compound	space group	system	expt.	method	remark	result
cerium cobalt germanide (CeCoGe3)	I4mm	-	band gap = 0 eV (a metal, no gap)	hybrid DFT (HSE06)	-	computed band gap 0.0 eV
intermetallic AuSn	Pnma	-	-	DFT-PBEsol	without LO-TO splitting	highest zone-center phonon 151 cm⁻¹
Ti2SnS2Se4	P3m1	-	-	rVV10	-	elastic constant C33 39.67 GPa; elastic constant C44 9.53 GPa; Poisson's ratio (Hill average) 0.265
ZrIn3	I4/mmm	+2.4% biaxial strain in the (001) plane, other dimensions held	-	DFT (LDA)	-	lowest optical phonon at the zone centre (negative if imaginary) 70.06 cm⁻¹
MnFeZn4	P4/mmm	+0.8% uniaxial strain along [100]	-	HISS	-	magnetic moment 1.2 μB per atom
indium gallium aluminum phosphide (InGaAl2P4)	Cm	-4.5% biaxial strain in the (001) plane, other dimensions held	-	hybrid DFT (HSE06)	-	computed smallest direct gap 2.375 eV
scandium zirconium phosphide (ScZrP2)	P4/mmm	-	-	hybrid DFT (HSE06)	-	elastic constant C13 38.20 GPa; elastic constant C33 313.5 GPa; elastic constant C44 62.38 GPa; Poisson's ratio (Hill average) 0.231; longitudinal speed of sound in a polycrystal 7.301 km/s; transverse speed of sound in a polycrystal 4.319 km/s
yttrium lutetium aluminum oxide (Y2LuAlO)	P4/mmm	at 15 GPa	-	hybrid DFT (HSE06)	-	density of states within about 0.2 eV of the Fermi level 0.433 states/eV per atom
lanthanum silver indium oxide (LaAg2InO4)	P-3m1	-	-	hybrid DFT (HSE06)	-	computed band gap 1.7 eV
ordered AlP0.5Sb0.5	R3m	at 3 GPa	-	DFT (r2SCAN)	-	computed band gap 0.7 eV
SmBi2O4Cl	P4/mmm	-	-	DFT (LDA)	-	density of states within about 0.2 eV of the Fermi level 1.045 states/eV per atom; spin polarisation near the Fermi level 99.51 %; largest spin moment on one atom 5.074 μB
TiTa2Si2C5	P3m1	-4.5% biaxial strain in the (11-20) plane	-	WC	-	density of states within about 0.2 eV of the Fermi level 0.242 states/eV per atom
strontium gallium phosphide (SrGaP)	P4/nmm	-	-	hybrid DFT (HSE06)	-	lowest optical phonon at the zone centre (negative if imaginary) -57.50 cm⁻¹
titanium palladium phosphide (TiPdP)	P-62m	-	-	vdW-DF2	-	volume 16 Å³ per atom
Mg7ZnSn4	P-43m	-	-	DFT (r2SCAN)	-	formation energy -0.2 eV per atom
magnesium mercury zinc telluride (MgHg2ZnTe4)	R3m	-	-	DFT-PBEsol	without LO-TO splitting	highest zone-center phonon 258 cm⁻¹
Sb2Te3	P21/m	-	Sb2Te3 (R-3m): hole mass = 0.34 m_e (lower valence band, pocket principal axis m2)	r2SCAN+rVV10	doubtful: the gap is so narrow that the bands may be inverted	hole mass (harmonic mean over directions) 0.207 m_e
GeC2N2S2	P-1	-	-	DD-r2SCANH+SOC	-	computed smallest direct gap 3.598 eV
LiAgPb2Br6	R3	-	-	DFT (LDA)	doubtful: it includes the strain energy of another functional's geometry	formation energy -1.1 eV per atom
intermetallic YPd3Al2	P6/mmm	-	-	DFT (r2SCAN)	-	volume 17 Å³ per atom
potassium actinium lanthanum selenide (K2AcLaSe4)	P2/m	-	-	MACE-MPA-0 (machine-learned potential)	-	volume 34 Å³ per atom
TaIrRhZn	I-4m2	-	-	r2SCAN+rVV10	-	formation energy -0.7 eV per atom
tantalum titanium silicide (TaTiSi)	Fmmm	-	-	DFT-PBEsol	-	volume 15 Å³ per atom
tantalum molybdenum silicide (Ta2MoSi)	Ama2	-	-	PET-MAD-S 1.6 (machine-learned potential)	without LO-TO splitting	highest zone-center phonon 304 cm⁻¹